Simulation summary

Q: What does r²SCAN+U give for Cs2LiFeF6 (Pnnm)?
A: The volume per atom is 17 Å3/atom.

Q: What does DFT (PBE) give for Si2O3I2 (Cm)?
A: The volume per atom is 31 Å3/atom.

Q: What does DFT (PBE) give for cubic Ti2C3 (I-43d)?
A: The volume per atom is 10 Å3/atom.

Task: estimate the DFT (PBE) result for tetragonal GaHf5Te2 (I4/mcm).
Answer: volume per atom 21 Å3/atom

Q: What does DFT (r2SCAN) give for orthorhombic In4PdCa (Cmcm)?
A: The volume per atom is 24 Å3/atom.

Q: What does DFT (r2SCAN) give for orthorhombic PtK2As2 (Pnma)?
A: The volume per atom is 32 Å3/atom.

Task: estimate the DFT (r2SCAN) result for cubic Mg3Tm (Fm-3m).
Answer: volume per atom 24 Å3/atom

Task: estimate the r²SCAN+rVV10 result for trigonal ordered ZnI0.5Cl0.5 (P3m1).
Answer: volume per atom 27 Å3/atom

Task: estimate the DFT (r2SCAN) result for rhombohedral Ti2LiO2 (R-3m).
Answer: volume per atom 11 Å3/atom

Q: What does r²SCAN+rVV10 give for orthorhombic Hg3Rb2S4 (Ibam)?
A: The volume per atom is 27 Å3/atom.

Q: What does hybrid DFT (HSE06) give for orthorhombic BiBaO2I (Cmcm)?
A: The volume per atom is 26 Å3/atom.
When BiBaO2I (Cmcm) is measured, the volume is 24.69 Å³/atom (diffraction).

Q: What does DFT (PBE) give for monoclinic IrEu2LiO6 (P21/c)?
A: The volume per atom is 12 Å3/atom.
As measured, IrEu2LiO6 (P21/c) has a volume of 11.73 Å³/atom (diffraction).

Task: estimate the DFT (PBE) result for WTe2 (Pnma).
Answer: volume per atom 29 Å3/atom

Q: What does r²SCAN+U give for orthorhombic Mn7Lu2O10 (Cmc21)?
A: The volume per atom is 11 Å3/atom.

Q: What does DFT (r2SCAN) give for cubic PtOsLuGd (F-43m)?
A: The volume per atom is 20 Å3/atom.

Q: What does r²SCAN+D4 give for monoclinic MoLi3Cl6 (Cm)?
A: The volume per atom is 20 Å3/atom.

Task: estimate the hybrid DFT (HSE06) result for tetragonal PtBa2O2 (I4/m) (non-spin-polarized).
Answer: volume per atom 21 Å3/atom

Task: estimate the DFT (r2SCAN) result for cubic ZnRh2Nb (Fm-3m).
Answer: volume per atom 15 Å3/atom

Q: What does DFT (r2SCAN) give for LaYSi2O7 (C2)?
A: The volume per atom is 14 Å3/atom.

Q: What does r²SCAN+rVV10 give for KAgF2 (I41/amd)?
A: The volume per atom is 16 Å3/atom.

Q: What does DFT (r2SCAN) give for orthorhombic BeLi4O3 (Cccm)?
A: The volume per atom is 8 Å3/atom.

Task: estimate the DFT (r2SCAN) result for monoclinic MoCa2SrO6 (P21/c).
Answer: volume per atom 14 Å3/atom

Q: What does r²SCAN+rVV10 give for Li3Y2As2P (P-3m1)?
A: The volume per atom is 19 Å3/atom.

Task: estimate the DFT (r2SCAN) result for rhombohedral Sn3As2 (R-3m).
Answer: volume per atom 26 Å3/atom

Task: estimate the r²SCAN+rVV10 result for tetragonal UMnOTe (P4/nmm).
Answer: volume per atom 19 Å3/atom

Task: estimate the rev-vdW-DF2 result for Ge2H6ICl (Cm).
Answer: volume per atom 18 Å3/atom

Task: estimate the DFT (PBE) result for NaBF4 (I-4).
Answer: volume per atom 22 Å3/atom
Measurements on NaBF4 (Cmcm) find a volume of 12.11 Å³/atom (diffraction).

Task: estimate the r²SCAN+rVV10 result for monoclinic MnBr2 (P2/m).
Answer: volume per atom 26 Å3/atom

Q: What does r²SCAN+rVV10 give for tetragonal PdNa2K2H4 (I4/mmm)?
A: The volume per atom is 17 Å3/atom.

Task: estimate the DFT (r2SCAN) result for tetragonal In5IrLa (P4/mmm) (non-spin-polarized).
Answer: volume per atom 24 Å3/atom

Task: estimate the DFT (PBE) result for orthorhombic Ta3LiB6 (Amm2).
Answer: volume per atom 11 Å3/atom

Task: estimate the r²SCAN+rVV10 result for hexagonal ThCa2SrS4 (P63/mmc).
Answer: volume per atom 24 Å3/atom